DFT results

SrLaZn$_{3}$In in No. 156 | MACE-MPA-0 (machine-learned potential) | VRH shear modulus G: 24.27 GPa | VRH-averaged elastic modulus E: 59.46 GPa | c$_{11}$: 86.22 GPa | c$_{12}$: 24.72 GPa | c$_{13}$: 19.40 GPa | c$_{33}$: 43.60 GPa
Sn$_{2}$MnTe$_{4}$ in No. 12 | PBEsol | B$_{0}$: 37 GPa
In$_{3}$Al$_{2}$P$_{3}$As$_{2}$ in No. 44 | optB86b-vdW | V/N: 25 A^3/atom
Pt$_{4}$AgTiCu$_{4}$ in No. 47, -4.5% biaxial strain parallel to (100) | EAM (force field) (remark: doubtful: it relaxed to a cell whose proportions differ from the given one's by over 8%; without LO-TO splitting) | highest Γ-point phonon frequency: 290 cm-1
TiNiCuAl in No. 216, +0.5% biaxial strain parallel to (001) | HSE12s (remark: without LO-TO splitting) | highest Γ-point phonon frequency: 314 cm-1
LiHfPdAl in No. 216 | vdW-DF-cx | V/N: 16 A^3/atom
Pb$_{2}$GeSSe$_{5}$ in No. 156, in the Sn$_{2}$GeSSe$_{5}$ lattice | r2SCAN | DOS within ~0.2 eV of E$_{F}$: 0.260 states/eV per atom
La4Au2Zn5Ag in Fmm2 | r2SCAN+SOC (remark: doubtful: it includes the strain energy of another functional's geometry) | alloy formation enthalpy from the Pmm2 parent compounds La$_{2}$AuAg$_{3}$ and La$_{2}$AuZn$_{3}$: -5.411 meV/atom
Ca$_{2}$Co$_{2}$BSi in No. 71, -3% biaxial strain parallel to (100) | HISS | lowest optical phonon frequency at Γ (imaginary shown as negative): 110.6 cm-1
Sr$_{2}$MnO$_{2}$Cl$_{2}$ in No. 139, uniaxially strained by +1.6% along [001], zero transverse strain | MS1 | magnetic moment: 0.7 μB per atom
HfZr$_{2}$S$_{2}$Se$_{4}$ in No. 156 | PBE0 | computed energy band gap: 1.6 eV
ZnSe, +3% [001] uniaxial strain | PBE0-1/3 | computed energy band gap: 3.6 eV; vs measured: ZnSe (F-43m): band gap = 2.7 eV (p-type)
BiAsO$_{4}$ in No. 60 | SevenNet-0 (machine-learned potential) | V/N: 14 A^3/atom; vs measured: BiAsO4 (P21/c): volume = 13.35 Å³/atom (diffraction)
FePtNi2 in P4/mmm | PBEsol | c$_{12}$: 185.6 GPa | c$_{13}$: 185.8 GPa | c$_{33}$: 326.2 GPa | c$_{44}$: 147.3 GPa | maximum atom-resolved spin moment: 3.032 μB | ν$_{H}$: 0.297
HfMoCN in No. 31 | PET-MAD-S 1.6 (machine-learned potential) | lowest optical phonon frequency at Γ (imaginary shown as negative): 101.0 cm-1
CdY2Ag in P4/mmm, -2.4% biaxial strain in the (001) plane | r2SCAN | a: 3.576 Å | cell length c: 7.715 Å | calculated density: 6.700 g/cm3 | average nearest-neighbor distance ⟨d$_{NN}$⟩: 3.154 Å | smallest first-neighbour distance of silver: 3.126 Å | distance from Ag to its farthest first-shell neighbor: 3.126 Å